DFT results

low-pressure magnesium boronitride (-0.75% biaxial strain in the (0001) plane) was studied in rev-vdW-DF2, where its volume equals 13 Å³ per atom. When unstrained Mg3BN3 (P63/mmc) is measured, the volume is 12.46 Å³/atom (diffraction). Within optB88-vdW, Li2AgBiS4 (No. 121) is found to have a volume of 23 Å³ per atom. Zr2O (Pnnm) was studied in HSE06 hybrid DFT, where its volume equals 16 Å³ per atom. Within PET-OMAD-S (machine-learned potential), SnGeSeTe (R3m) (-1.5% biaxial strain in the (0001) plane) is found to have a volume of 26 Å³ per atom. Within HSEsol, PtAu2 (No. 12) (+2.4% uniaxial strain along [100]) is found to have a volume of 16 Å³ per atom. Within HSE06 hybrid DFT, Ba2AgCu (No. 160) (-3% biaxial strain in the (11-20) plane) is found to have a volume of 39 Å³ per atom. Pb6HgSe3Te4 (No. 160) was studied in GGA-PBEsol, where its volume equals 40 Å³ per atom. Within r2SCAN meta-GGA, GaAl2As3 (No. 119) (at 3 GPa) is found to have a volume of 22 Å³ per atom. Within r2SCAN+D3(BJ)-ATM, LaCu2Al (No. 194) is found to have a volume of 20 Å³ per atom. Within r2SCAN meta-GGA, Mg3HgTe4 (No. 215) (at 4 GPa) is found to have a volume of 31 Å³ per atom. MgSc2Pd3 (P4/mmm) (+2.4% uniaxial strain along [110]) was studied in PET-OMat-S (machine-learned potential), where its volume equals 18 Å³ per atom. LaCu2Si (R-3m) was studied in HSE06 hybrid DFT, where its volume equals 19 Å³ per atom.